Calculated properties

Formula	Symmetry	measured	Theory	Result
α-FeF3	-	-	r2SCAN with spin-orbit coupling, self-consistent	self-consistent r2SCAN magnetocrystalline anisotropy constant K -0.03 MJ/m³; MAE per magnetic atom (r2SCAN, self-consistent) -0.009 meV
Ba3AlSb3 (barium aluminum antimonide)	#64	-	DFT (r2SCAN)	formation energy -1.14 eV/atom
intermetallic UCo5	#216	UCo5 (R-3m): volume 13.32 Å³/atom (diffraction)	DFT (r2SCAN)	atomic volume 13.1 Å³ per atom
Li2MgSi (lithium magnesium silicide)	#215	-	hybrid DFT (HSE06)	calculated electronic band gap 0.51 eV
CaY2BeO5 (calcium yttrium beryllium oxide)	#62	-	DFT (r2SCAN)	atomic volume 11.2 Å³ per atom
CaIn2P2	P63/mmc	-	hybrid DFT (HSE06)	calculated electronic band gap 1.16 eV
ZrNb3N4 (zirconium niobium nitride)	#221	-	DFT (r2SCAN)	shear modulus of elasticity 145 GPa; modulus of elasticity 377 GPa
Ba3La4O9	R3	-	hybrid DFT (HSE06)	calculated Eg^dir 4.38 eV
layered LiRhO2	-	-	AFQMC on cohesion (against r2SCAN)	AFQMC correction to the cohesive energy 0.07 eV/atom
NaCl-type TlI	-	TlI (Cmcm): bulk modulus 17.1 GPa	DFT (r2SCAN)	bulk modulus B 16 GPa
Fe3PbGe2 (iron lead germanide)	#65	-	r2SCAN with spin-orbit coupling in second variation	μ_orb of the most magnetic atom (r2SCAN) 0.084 Bohr magnetons
BaV8O16	P-1	-	r2SCAN+U	shear modulus of elasticity 52 GPa; modulus of elasticity 140 GPa
ThCr2Si2-type LaCo2Si2	-	volume 16.27 Å³/atom (diffraction)	DFT (r2SCAN)	atomic volume 16.2 Å³ per atom
intermetallic Sc3In5	#65	-	DFT (r2SCAN)	formation energy -0.47 eV/atom
SrPd2As2	I4/mmm	-	r2SCAN+rVV10	atomic volume 19.6 Å³ per atom
V4Si4O13	#2	-	r2SCAN+U+rVV10	largest atom-resolved magnetic moment 2.19 Bohr magnetons; saturation magnetisation μ_0M_s 0.00 T; E(lowest non-FM order) − E(FM) -11 meV per magnetic atom
BaGd2NiO5 (barium gadolinium nickel oxide)	#71	-	r2SCAN+U	bulk modulus B 139 GPa
SrLu2O4 (strontium lutetium oxide)	#62	-	DFT (r2SCAN)	density ρ 8.56 g/cc; decomposition energy (negative if stable) -26 meV/atom; cohesion energy 6.75 eV/atom
intermetallic PrRhIn(10-11) surface	#189	-	DFT (r2SCAN)	E_surf 1.18 J/m^2
Ca2AgGe2 (calcium silver germanide)	#12	-	DFT (r2SCAN)	magnetic moment per atom 0.00 Bohr magnetons per atom
orthorhombic BeSiN2	-	volume 8.36 Å³/atom (diffraction)	r2SCAN+rVV10	atomic volume 8.3 Å³ per atom
In3CrO6	Ia-3	-	DFT (r2SCAN)	density ρ 6.66 g/cc; decomposition energy (negative if stable) 37 meV/atom; cohesion energy 4.73 eV/atom
BiInS2	P21/m	-	hybrid DFT (HSE06)	calculated Eg^dir 0.25 eV; calculated fundamental gap including spin–orbit effects 0.00 eV; density ρ 6.00 g/cc; decomposition energy (negative if stable) 24 meV/atom
Ti7TaC8	Fm-3m	-	DFT (r2SCAN)	formation energy -0.98 eV/atom